Calculated properties

Crystal, Space group, System, Theory, Remark, E_vac − E_VBM [eV], experimental value
monoclinic As4P3Br3, Cm, "2D sheet, 1 layer", PBEsol+D3, doubtful, 5.13, -
fluorite-type lead(II) fluoride, -, "(111) facet, 3.4 Å film", HSE06@PBE, -, 7.85, -
monoclinic ordered In0.5Ga0.5Se, C2/m, "2D sheet, 4 layers", RPBE+D3, -, 5.01, -
aluminum nitride, -, "film, in (110) orientation,, about 11 Å thick, with B for the outermost Al", rSCAN, -, 6.79, -
CuPt-ordered In0.5Ga0.5As, -, "(11-20) facet, 8.3 Å film", PW91, -, 4.98, -
hafnia, -, "film, in (100) orientation,, about 7 Å thick", DFT-PBE, -, 5.76, -
tetragonal lanthanum copper oxyselenide, P4/nmm, "(100) facet, 8.1 Å film", PBE+D3, -, 3.59, -
MgCoO2, Pmn21, "(100) surface, 4.9 Å film", DFT-r2SCAN, not the ground state, 4.02, -
monoclinic WSTe, Cm, "2D sheet, 2 layers", DFT (LDA), doubtful, 5.56, -
rhombohedral InAlS3, R-3, "(10-10) facet, 5.5 Å film", HSE06@PBE, -, 7.10, -
NaCl-type tin monoselenide, -, "(001) facet, 6.0 Å film", DFT-PBEsol, -, 4.24, "SnSe (orthorhombic (GeS-type, Pnma)): ionisation energy = 4.92 eV ((100) face, XPS secondary cut-off)"
SnSe2, I-42d, "(110) surface, 22.3 Å film", DFT-PBE, -, 6.12, -
CdZnCl4, -, sheet, WC, -, 7.96, -
trigonal ordered Sn0.75Ge0.25Se2, P-3m1, "2D sheet, 2 layers", DFT (LDA), -, 6.11, -
SiC, Cm, "(010) surface, 4.3 Å film", DFT-PBEsol, -, 4.80, SiC (phase not stated): ionisation energy = 6.5 eV (approximate value)
orthorhombic Pb2SnSeTe2, Imm2, "(100) facet, 8.9 Å film", DFT-r2SCAN, -, 4.50, -
hexagonal indium monotelluride, P-6m2, "2D sheet, 1 layer", DFT (LDA), -, 5.52, -
MnCrAl2O4Cl4, Fmm2, "sheet, 1 layer", rVV10, doubtful, 6.20, -
rock-salt scandium mononitride, Fm-3m, "(001) facet, 9.0 Å film", rev-vdW-DF2, -, 3.84, -
trigonal Mg3ICl5, P31m, "2D sheet, 2 layers", DFT (LDA), -, 7.26, -
trigonal ordered Mg0.5Zn0.5Te, P3m1, "(11-20) facet, 13.4 Å film", DFT-PBE, -, 5.52, -
tetragonal PbSnO2, P4mm, "2D sheet, 3 layers", DFT-HSE06, doubtful, 6.01, -
rhombohedral ordered In0.5Al0.5Sb, R3m, "(11-20) facet, 4.4 Å film", DFT-PBEsol, -, 4.87, -
4H-cadmium(II) iodide, -, "2D sheet, 3 layers", r2SCAN+rVV10, -, 6.58, -